DFT results

tetragonal Ni₂CoFe (space group P4/mmm, #123), +2% biaxial strain in the (001) plane
functional: DFT-PBEsol
remark: without LO-TO splitting
maximum zone-center phonon frequency (no LO-TO splitting): 275 cm^-1

cubic PbLiSb (space group F4̄3m, #216)
functional: DFT-PBEsol
remark: without LO-TO splitting
maximum zone-center phonon frequency (no LO-TO splitting): 183 cm^-1

tetragonal In₂Cu₄TiSc (space group P4/mmm, #123)
functional: DFT-PBEsol
remark: without LO-TO splitting
maximum zone-center phonon frequency (no LO-TO splitting): 253 cm^-1

rhombohedral ordered HgSe₀.₄Te₀.₆ (space group R3m, #160)
functional: DFT-PBEsol
remark: without LO-TO splitting
maximum zone-center phonon frequency (no LO-TO splitting): 165 cm^-1

MgHg2ZnTe4 (space group P-4m2), on the lattice of CdHg2ZnTe4
functional: DFT-PBEsol
remark: without LO-TO splitting
maximum zone-center phonon frequency (no LO-TO splitting): 267 cm^-1

SrMg2H6 (space group P-31m), -1.5% biaxial strain in the (11-20) plane
functional: PET-MAD-S 1.6 (machine-learned potential)
remark: without LO-TO splitting
maximum zone-center phonon frequency (no LO-TO splitting): 1376 cm^-1

Ge3Si7 (space group Imm2)
functional: DFT-r2SCAN
remark: without LO-TO splitting
maximum zone-center phonon frequency (no LO-TO splitting): 502 cm^-1
measured: Ge3Si7 (alloy, Fd-3m): highest zone-centre phonon = 499 cm⁻¹ (film, Raman)

cubic CdMgRb₂F₆ (space group Fm3̄m, #225), +0.75% biaxial strain in the (001) plane
functional: DFT-PBEsol
remark: without LO-TO splitting
maximum zone-center phonon frequency (no LO-TO splitting): 478 cm^-1

Cu2InGaSe2Te2 (space group C2)
functional: PET-OMAD-S (machine-learned potential)
remark: without LO-TO splitting
maximum zone-center phonon frequency (no LO-TO splitting): 210 cm^-1

CuAl2-type NiTa₂, -1% biaxial strain in the (100) plane
functional: DFT-r2SCAN
remark: without LO-TO splitting
maximum zone-center phonon frequency (no LO-TO splitting): 359 cm^-1

trigonal AlGa₅As₂Sb₄ (space group P3m1, #156)
functional: DFT-HSE06
remark: without LO-TO splitting
maximum zone-center phonon frequency (no LO-TO splitting): 340 cm^-1

orthorhombic MnNb₅ (space group Cmmm, #65)
functional: DFT-HSE06
remark: without LO-TO splitting
maximum zone-center phonon frequency (no LO-TO splitting): 271 cm^-1